monoclinic Rb4HClBr2 (P2/m) | GGA-PBEsol | cell volume per atom: 35.8 Å^3/atom
CrB-type tantalum monoboride, +0.8% (001) biaxial strain | r²SCAN | cell volume per atom: 11.4 Å^3/atom; vs lab value: unstrained TaB (Cmcm): volume = 11.21 Å³/atom (diffraction)
Sn2S2SeTe (P3m1), +0.5% uniaxial strain along [1-100] | rVV10 | cell volume per atom: 26.7 Å^3/atom
monoclinic Sr3CaCl4Br4 (Cm) | r²SCAN | cell volume per atom: 31.7 Å^3/atom
Rh4Ni (Immm) | HSE | cell volume per atom: 13.0 Å^3/atom
monoclinic strontium orthogermanate (P21/m) | rigid-ion Morse (force field) | cell volume per atom: 16.8 Å^3/atom
tetragonal La2Zr2O5Te2 (I4/mmm), at 6 gigapascals | r²SCAN+rVV10 | cell volume per atom: 19.2 Å^3/atom
rhombohedral ScAl2CNO (R-3m), -3% strain applied along the [11-20] axis | r²SCAN | cell volume per atom: 11.0 Å^3/atom